Simulation summary

According to DFT-HSE06, RbCaCl3 in Pnma has a calculated minimum direct band gap of 6.86 eV. At the DFT-PBE level, Fe3NiN in P4/mmm shows a volume per atom of 11 A^3/atom. According to DFT-PBE, CsCl-type titanium carbide has a volume per atom of 10 A^3/atom. Measurements on TiC (Fm-3m) find a volume of 10.13 Å³/atom (diffraction). According to DFT-r2SCAN, LiFeO2 in I-42d has a maximum local moment m_max of 3.52 μ_B, a Js of 0.00 T and a magnetic energy difference ΔE = E_other − EFM (lowest-energy other order) of -410.5 meV per magnetic atom. Measurements on LiFeO2 (tetragonal, I41/amd) find an ordered moment of 4.5 μB (for Fe, 77 K). According to DFT-r2SCAN, SrCa2SiH2 in Pnma has a ρ of 2.51 g/cm^3 and a cohesive energy (E_coh) of 3.13 eV atom⁻¹. According to DFT-r2SCAN, Y2Ir5B4 in Cmmm has a volume per atom of 14 A^3/atom. According to DFT-PBE, Cs3Tl2Pb in I4/mmm has a net magnetization of 0.0 Bohr magnetons per atom. According to r²SCAN+U, CsFeTiO4 in C2 has a calculated E_gap of 3.6 eV.